Computed values

HSE predicts that RhHfLiSi in F-43m has an atomic volume of 14.1 Å³/atom. HSE gives RbIF in I4/mmm an atomic volume of 31.3 Å³/atom. r²SCAN predicts that Li2AcAlTe2SeS in Cm has an atomic volume of 25.9 Å³/atom. HSE12s predicts that Ru2WNbTa2 in Cmmm has an atomic volume of 15.9 Å³/atom. HSE predicts that Sc6AgAuIn4 in I4/mmm has an atomic volume of 21.6 Å³/atom. EAM (force field) predicts that CoFe2 in P-3m1 (+3% biaxial strain in the (0001) plane) has an atomic volume of 12.0 Å³/atom. WC predicts that MgCdS2 in R3m (+1% uniaxial strain along [0001]) has an atomic volume of 24.1 Å³/atom. r²SCAN predicts that VTiC in P4/nmm has an atomic volume of 11.6 Å³/atom. GFN1-xTB (tight binding) gives ordered In0.75Ga0.25P in P3m1 an atomic volume of 25.3 Å³/atom. r2SCAN50 gives Al2Ga2BAs5 in R3m an atomic volume of 20.5 Å³/atom. TM gives Fe2NdSi2 in I4/mmm an atomic volume of 15.0 Å³/atom. r²SCAN gives V2W2CN3 in Pmm2 an atomic volume of 9.5 Å³/atom. HSE12+SOC gives ZnBaGe in P4/nmm an atomic volume of 26.6 Å³/atom. Experiment gives ZnBaGe (P63/mmc) a volume of 27.68 Å³/atom (diffraction). GGA-PBEsol predicts that Cr3Ge in Pm-3m has an atomic volume of 11.8 Å³/atom. SCAN gives NaAlO2 in P63/mmc an atomic volume of 11.1 Å³/atom. PET-OMAD-S (machine-learned potential) gives palmierite-type Ba3P2O8 an atomic volume of 14.5 Å³/atom. When Ba3P2O8 (R-3m) is measured, the volume is 14.54 Å³/atom (diffraction). r²SCAN gives Al3CoRu2 in P-3m1 an atomic volume of 12.7 Å³/atom. r²SCAN predicts that MgSiO3 in C2/m has an atomic volume of 9.9 Å³/atom. As measured, MgSiO3 (Pbca) has a volume of 10.42 Å³/atom (diffraction). r2SCAN+rVV10 gives PtSnHf2S8 in P3m1 an atomic volume of 21.6 Å³/atom. HSE predicts that ordered Hf3Sc0.5In0.5N in Amm2 has an atomic volume of 18.3 Å³/atom. r²SCAN gives ZnAg2SiS4 in I-42m an atomic volume of 20.8 Å³/atom. r²SCAN predicts that TiYGe in P4/nmm has an atomic volume of 21.0 Å³/atom. In experiments on it, the volume is 20.85 Å³/atom (diffraction). GGA-PBEsol gives InAlSb2 in R3m an atomic volume of 31.8 Å³/atom. mBEEF predicts that Pb2AgLiI6 in R3 (at 6 GPa) has an atomic volume of 32.0 Å³/atom.